Computed values

In the lab, AgGaSe2 (I-42d) shows a band gap of 1.7 eV (optical absorption edge). r²SCAN+D3(BJ) predicts that silver gallium diselenide in Ibam has a theoretical min. direct gap of 1.752 eV.
In the lab, unstrained Sb2O3 (orthorhombic, Pccn) shows an optical gap of 3.3 eV. HSE06@PBE gives valentinite (diantimony trioxide) (under uniaxial strain of -1.5% in the [001] direction) a theoretical min. direct gap of 2.784 eV.
r²SCAN gives RaSnH<sub>6</sub> in R-3 a theoretical min. direct gap of 2.910 eV.
AK13 gives ordered In<sub>0.6</sub>Sc<sub>0.4</sub>N in C2/m a theoretical min. direct gap of 2.274 eV.
PBE0 gives Na<sub>2</sub>BaBe<sub>2</sub>F<sub>8</sub> in R-3m (at the lattice parameters of Na<sub>2</sub>SrBe<sub>2</sub>F<sub>8</sub>) a theoretical min. direct gap of 10.16 eV.
PBEsol+D3(BJ)+SOC predicts that Ca<sub>2</sub>AsI in P3m1 has a theoretical min. direct gap of 1.998 eV.
PBEsol0 gives BeZnSeTe in R3m a theoretical min. direct gap of 3.128 eV.
TPSS predicts that WGeO<sub>4</sub> in Pnna (+1% (001) biaxial strain) has a theoretical min. direct gap of 1.359 eV.
DD-r²SCANH gives C<sub>26</sub>H<sub>17</sub>F<sub>2</sub>NO<sub>4</sub> in P-1 a theoretical min. direct gap of 5.223 eV.
rVV10 predicts that C<sub>8</sub>H<sub>7</sub>IO<sub>2</sub>Ru in P-1 has a theoretical min. direct gap of 2.103 eV.
DD-RSH-CAM gives C<sub>13</sub>H<sub>11</sub>Br<sub>2</sub>N<sub>2</sub>Sb in Cm (at 4 GPa) a theoretical min. direct gap of 3.912 eV.
HSE gives PbSn4S5 in C2/m (on the lattice of PbSn4Se5) a theoretical min. direct gap of 0.386 eV.
DD-PBE0 gives ordered Ta<sub>1.5</sub>Nb<sub>0.5</sub>O<sub>5</sub> in Cm (at 4 GPa) a theoretical min. direct gap of 3.443 eV.
GGA-PBEsol predicts that KNaBeGeCl6 in R3 (-2% biaxial strain in the (0001) plane) has a theoretical min. direct gap of 4.097 eV.
r²SCAN predicts that Cd<sub>2</sub>AlNS<sub>2</sub> in Cmc2<sub>1</sub> (at the lattice parameters of Zn<sub>2</sub>AlNS<sub>2</sub>) has a theoretical min. direct gap of 2.596 eV.
LDA gives PbGe2SSe2 in P3m1 a theoretical min. direct gap of 0.188 eV.
B3PW91 gives Zn<sub>3</sub>P<sub>2</sub>O<sub>8</sub> in P-1 (under uniaxial strain of -2.25% in the [010] direction) a theoretical min. direct gap of 5.824 eV.
Experiment gives InN (wurtzite, P63mc) a band gap of 0.7 eV (298 K, approximate). HSEsol predicts that B1 indium(III) nitride has a theoretical min. direct gap of 2.165 eV, a Hill-averaged shear modulus G<sub>H</sub> of 118.8 GPa, an E<sub>Hill</sub> of 299.0 GPa, a stiffness matrix element C11 of 326.2 GPa, a stiffness matrix element C12 of 145.8 GPa and a stiffness matrix element C44 of 142.9 GPa.
HISS predicts that C<sub>6</sub>H<sub>4</sub>F<sub>8</sub>N<sub>2</sub>O<sub>6</sub> in P-1 (at 1 GPa) has a theoretical min. direct gap of 7.323 eV.
HSE predicts that Pb<sub>2</sub>BiInS<sub>5</sub> in Cmc2<sub>1</sub> (at the lattice parameters of Ba<sub>2</sub>BiInS<sub>5</sub>) has a theoretical min. direct gap of 2.229 eV.
Measurements on MoO3 (orthorhombic alpha-MoO3, Pnma) find a smallest direct gap of 3.2 eV (nanostructure, diffuse reflectance spectroscopy). HSE gives molybdic oxide in Cmcm a theoretical min. direct gap of 1.885 eV.
r²SCAN predicts that lanthanum orthoarsenate in I4<sub>1</sub>/amd has a theoretical min. direct gap of 4.777 eV.
LDA gives Pb<sub>5</sub>Mg<sub>2</sub>Se<sub>2</sub>Te<sub>5</sub> in R3m a theoretical min. direct gap of 0.625 eV.
GGA-PBEsol predicts that Cs<sub>2</sub>NaYbI<sub>6</sub> in Fm-3m (remark: 4f levels left out) has a theoretical min. direct gap of 3.287 eV.
HSE predicts that CaK2I4 in C2/m has a theoretical min. direct gap of 4.727 eV and a directional harmonic mean hole mass ⟨1/m<sub>h</sub>*⟩⁻¹ of 0.906 m_0.
In experiments on unstrained CuBS2 (I-42d), the band gap is 3.61 eV (powder, UV-Vis diffuse reflectance). HSE gives chalcopyrite CuBS<sub>2</sub> (+1.6% (100) biaxial strain) a theoretical min. direct gap of 2.885 eV, an elastic strain energy of 3.921 meV per atom and an average in-plane stress (tensile positive) of 2.888 GPa.
HSE gives Li2CdSTe in P3m1 a theoretical min. direct gap of 2.408 eV and a directional harmonic mean hole mass ⟨1/m<sub>h</sub>*⟩⁻¹ of 0.371 m_0.
In experiments on unstrained CaAl2S4 (Fddd), the band gap is 4.83 eV (single crystal, 13 K, optical absorption). HSE gives calcium thioaluminate in I422 (under uniaxial strain of -1.6% in the [100] direction) a theoretical min. direct gap of 4.760 eV.
r²SCAN0 gives calcium tungsten oxide in P2/c a theoretical min. direct gap of 6.288 eV.
HISS gives C<sub>16</sub>H<sub>24</sub>B<sub>2</sub>P<sub>2</sub> in P-1 (at 2 GPa) a theoretical min. direct gap of 5.237 eV and a directional harmonic mean hole mass ⟨1/m<sub>h</sub>*⟩⁻¹ of 1.653 m_0.
GGA-PBEsol gives Mg<sub>2</sub>NF in Fd-3m a theoretical min. direct gap of 0.755 eV.
N12 predicts that Al<sub>2</sub>Ti<sub>2</sub>O<sub>7</sub> in Fd-3m has a theoretical min. direct gap of 0.577 eV.